Simulation summary

We ran GGA-PBE on Bi2AlRuO6 (R-3) and found that its largest spin moment on one atom is 0.858 μB.

We ran GGA-PBEsol on ordered Ge1.5SnSi0.5N4 (Pm) and found that its static dielectric constant is 12.4.

When Ge3N2O3 (Cmcm) is calculated with r2SCAN+rVV10 (remark: doubtful), the hole mass (harmonic mean over directions) is 0.888 m_e.

We ran SevenNet-l3i5 (machine-learned potential) on a neutral Mo-on-Se antisite (site 2 of 4) in W3MoSe8 (P-6m2) (36-atom cell, from the pure elements) (remark: doubtful: it includes the strain energy of another functional's geometry) and found that its formation energy is 3.73 eV.

We ran r²SCAN on a substitutional Sb impurity at the Cd site (Sb(Cd)) in CdInAlO4 (Imma) (on 1 of 4 sublattice sites) and found that its computed widest gap near the Fermi level is 1.157 eV and its computed gap between filled and empty levels is 0.000 eV.

When SnGe2SeTe2 (P3m1) is calculated with LDA, the bulk modulus is 46 GPa.

We ran GGA-PBEsol on the PdCoO2 delafossite (11-20) surface (thickness t = 4.2 Å) and found that its mean distance to the nearest neighbour is 1.856 Å, its distance between the film's outermost nuclei is 2.758 Å and its shortest distance between two atoms is 1.814 Å.

We ran WC on the MnFe2CoNi2 (001) surface (P2/m) (thickness t = 6.1 Å) and found that its net magnetic moment is 2.08 μB per atom.

When ordered In0.8Al0.2P0.4As0.6 (I-4m2) is calculated with GGA-PBEsol, the lattice constant a is 4.186 Å, the lattice constant c is 29.55 Å, the density is 4.956 g/cm³, the mean distance to the nearest neighbour is 2.537 Å and the shortest distance between two atoms is 2.481 Å.

When Cl substituting for Se (next to 4 Mg and 2 Zn) in MgZnSe2 (P4/mmm) (1 in 16) is calculated with r2SCAN+SOC, the density of states within about 0.4 eV of the Fermi level is 0.050 states/eV per atom.

When ordered Sc0.4In0.4Al0.2N (C2/m) is calculated with GGA-PBE (remark: doubtful), the hole mass (harmonic mean over directions) is 0.732 m_e.

We ran GGA-PBE on a neutral Ru vacancy in RuGe (Pm-3m) (32-atom cell) and found that its mean outward shift of the defect site's first shell of neighbours is -0.046 Å and its largest shift of a host atom is 0.046 Å.

When a (111)-oriented slab of LiZn (thickness ~11 Å, Cu replacing the outermost Li atoms) is calculated with GGA-PBE, the work function is 4.29 eV.

When ordered W0.5Mo0.5S1.75Se0.25 (Pm) is calculated with PBE+D3(BJ), the lowest optical phonon at the zone centre (negative if imaginary) is 81.14 cm⁻¹.

When a substitutional Cs impurity at the Rb site (Cs(Rb)) in ordered Rb0.5Na0.5H (P4/mmm) (on 1 of 8 sublattice sites) is calculated with r²SCAN, the computed widest gap near the Fermi level is 2.332 eV and the computed gap between filled and empty levels is 2.332 eV.

When the (0001) surface of trigonal Te (P3121) (6.0 Å film) is calculated with r2SCAN+rVV10, the ionization potential is 5.51 eV. As measured, Te (P3121) has an ionisation energy of 4.9 eV (sum of gap and electron affinity).

We ran r²SCAN on a neutral missing As atom (v(As)) in ordered In0.25Ga0.75As (P-43m) (supercell size: 32 atoms) and found that its mean outward shift of the defect site's first shell of neighbours is -0.241 Å and its largest shift of a host atom is 0.933 Å.

When the (110) surface of thortveitite-type In2Ge2O7 (C2/m) (16.0 Å film) is calculated with PBEsol+D3, the electron affinity is 5.89 eV.

When BaH2GeO4 (I-42d) is calculated with LAK (remark: doubtful), the hole mass (harmonic mean over directions) is 4.565 m_e.

We ran PET-OMat-S (machine-learned potential) on VWSi (P-62m) and found that its volume is 14.2 Å³ per atom.

We ran GGA-PBE on TaSbNbAsO10 (Amm2) and found that its mean electron effective mass is 1.07 electron masses.

When HgCdTe2 (P-4m2) is calculated with GGA-PBE, the bulk modulus is 42 GPa.

When the Ga2CS (11-20) surface (R3m) (thickness t = 10.5 Å) is calculated with GGA-PBEsol, the ionization potential is 5.10 eV.

When neutral antisite As on the Ga sublattice (As(Ga)) (next to 3 As and 1 Sb) in ordered Ga0.75Al0.25As0.5Sb0.5 (R3m) (32-atom supercell, elemental reference states) is calculated with PW91 (remark: doubtful: it includes the strain energy of another functional's geometry), the formation energy is 1.44 eV.

When a substitutional N impurity at the O site (N(O)) (2-fold site) in TiO2 (titania) (Pnma) (on 1 of 16 sublattice sites) is calculated with r²SCAN (remark: doubtful: it includes the strain energy of another functional's geometry), the substitution energy is 5.18 eV.

We ran AM05 on MnPdGe (P-62m) and found that its net magnetic moment is 1.11 μB per atom. In experiments on it, the saturation moment per atom is 1.167 μB (powder, 6 K, saturation magnetization).

We ran GGA-PBE on the (10-10) surface of Pb4S3Se (R-3m) (4.9 Å film) and found that its surface energy is 0.23 J/m².

We ran PET-OMat-S+D3(BJ) (machine-learned potential) on a two-dimensional (2D) nanosheet of Li3AlGa2S6 (C2) (1-layer-thick film) and found that its cleavage energy is 0.34 J/m².

When a sheet of 1T-HfSe2 (P-3m1) (3 layers) is calculated with SevenNet-l3i5+D3(BJ) (machine-learned potential), the cleavage energy is 0.44 J/m².

When the fluorite-type Al2Cu (110) surface (thickness t = 12.2 Å) is calculated with PBEsol+D3 (remark: doubtful: it includes the strain energy of another functional's geometry), the surface energy is 1.74 J/m².

When TaNbC (P31m) is calculated with PET-MAD-S 1.6 (machine-learned potential), the bulk modulus is 240 GPa.

We ran GGA-PBEsol on a substitutional Ta impurity at the Nb site (Ta(Nb)) in rock salt niobium monocarbide (on 1 of 16 sublattice sites) and found that its substitution energy is -0.09 eV.